{"formula": "ZnPb3S2Se2", "sg": "Pmm2, #25", "xc": "hybrid DFT (HSE06)", "calculated band gap [eV]": 0.59}
{"formula": "SrCa5P3At3", "sg": "Cm", "case": "at 6 GPa", "xc": "rSCAN", "calculated band gap [eV]": 1.70}
{"formula": "Cu2Ga2S5", "sg": "P-3m1, #164", "case": "in the unit cell of Mn2Ga2S5", "xc": "v2-sregTM", "calculated band gap [eV]": 0.00}
{"formula": "ordered AlAs0.5Sb0.5", "sg": "P-4m2, #115", "case": "uniaxially strained by -1% along [110]", "xc": "DFT (LDA)", "calculated band gap [eV]": 0.59}
{"formula": "Sb4GaPAs4", "sg": "R3m, #160", "case": "in the unit cell of In4GaPAs4", "xc": "hybrid DFT (HSE06)", "calculated band gap [eV]": 0.00}
{"formula": "MgTlAsCl6", "sg": "P312, #149", "xc": "DFT (r2SCAN)", "calculated band gap [eV]": 3.33}
{"formula": "BeZn2STeSe", "sg": "C2, #5", "xc": "hybrid DFT (HSE06)", "calculated band gap [eV]": 2.63}
{"formula": "ZnHOF", "sg": "Cm", "xc": "WC", "calculated band gap [eV]": 3.08, "observed": "ZnHOF (Pna21): optical gap 3.25 eV (298 K, indirect transition assumed in Tauc analysis, UV-Vis Tauc plot)"}
{"formula": "MgPbCdCuTe4", "sg": "P2/m, #10", "xc": "DFT (r2SCAN)", "calculated band gap [eV]": 0.00}
{"formula": "2H-WSe2", "sg": "P63/mmc", "case": "+4.5% shear strain between [11-20] and [0001]", "xc": "DD-r2SCANH", "calculated band gap [eV]": 1.46, "observed": "unstrained WSe2 (2H, P63/mmc): band gap 1.2 eV (bulk, indirect)"}
{"formula": "MgZnIn", "sg": "F-43m, #216", "xc": "optB88-vdW", "calculated band gap [eV]": 0.00}
{"formula": "In3PAsSb", "sg": "Cm, #8", "xc": "rVV10", "calculated band gap [eV]": 0.00}
{"formula": "CaScCo2Pb2", "sg": "P-3m1, #164", "xc": "hybrid DFT (HSE06)", "calculated band gap [eV]": 0.00}
{"formula": "Fr2AgBiBr2Cl4", "sg": "I4/mmm, #139", "xc": "PBE0-1/3", "calculated band gap [eV]": 3.76}
{"formula": "Lu2AlSi2", "sg": "Immm", "case": "on the lattice of Hf2AlSi2", "xc": "HSEsol", "calculated band gap [eV]": 0.00}
{"formula": "CaPdAlSi2", "sg": "I-4m2, #119", "case": "(100) plane strained biaxially by +3.6%", "xc": "DFT (r2SCAN)", "calculated band gap [eV]": 0.00}
{"formula": "LaAlTe2", "sg": "P1, #1", "xc": "TPSSh", "calculated band gap [eV]": 0.81}
{"formula": "Ru3PtAl4", "sg": "Pmmm, #47", "xc": "HSE12s", "calculated band gap [eV]": 0.00}
{"formula": "BaTiAs2O8", "sg": "P-3", "xc": "DFT (LDA)", "calculated band gap [eV]": 2.92}
{"formula": "InAl2BN4", "sg": "P-42m", "xc": "DFT (r2SCAN)", "calculated band gap [eV]": 2.54}
{"formula": "LaAgGa2", "sg": "R-3m", "xc": "DFT (LDA)", "calculated band gap [eV]": 0.00}
{"formula": "chalcopyrite AgInS2", "sg": "I-42d", "case": "-4.5% biaxial strain in the (001) plane, other dimensions held", "xc": "DFT (LDA)", "calculated band gap [eV]": 0.56, "observed": "unstrained AgInS2 (chalcopyrite, I-42d): band gap 1.9 eV"}
{"formula": "NaKCd2As2", "sg": "P4mm", "xc": "HSEsol", "calculated band gap [eV]": 0.51}
{"formula": "SnHfSi2O8", "sg": "Cmm2, #35", "xc": "DD-RSH-CAM", "calculated band gap [eV]": 5.94}
{"formula": "Ba3SiO", "sg": "Imma, #74", "xc": "hybrid DFT (HSE06)", "calculated band gap [eV]": 0.35, "observed": "Ba3SiO (orthorhombic inverse perovskite, Pnma): band gap 0.62 eV (ceramic, 300 K, diffuse reflectance)"}
{"formula": "Ta4Ga2CN", "sg": "P-3m1, #164", "xc": "TPSS", "calculated band gap [eV]": 0.00}
{"formula": "RbNaMg2P2", "sg": "P4mm, #99", "case": "in the unit cell of KNaMg2P2", "xc": "CAM-B3LYP", "calculated band gap [eV]": 4.89}
{"formula": "ScHfS", "sg": "P4/nmm, #129", "xc": "HISS", "calculated band gap [eV]": 0.00}
{"formula": "Cs3AuSeS", "sg": "R3c", "xc": "r2SCAN+D3(BJ)", "calculated band gap [eV]": 2.47}
{"formula": "Cd3Ga3Te2SeI3", "sg": "P31m, #157", "xc": "HSE06+D3", "calculated band gap [eV]": 1.74}
{"formula": "CsVSe2", "sg": "C2/c, #15", "xc": "hybrid DFT (HSE06)", "calculated band gap [eV]": 0.92}
{"formula": "alpha-CuInSe2", "case": "uniaxially strained by +0.8% along [110]", "xc": "DFT (r2SCAN)", "remark": "doubtful: the gap is so narrow that the bands may be crossed or inverted", "calculated band gap [eV]": 0.02, "observed": "unstrained CuInSe2 (chalcopyrite, I-42d): band gap 1.04 eV (300 K)"}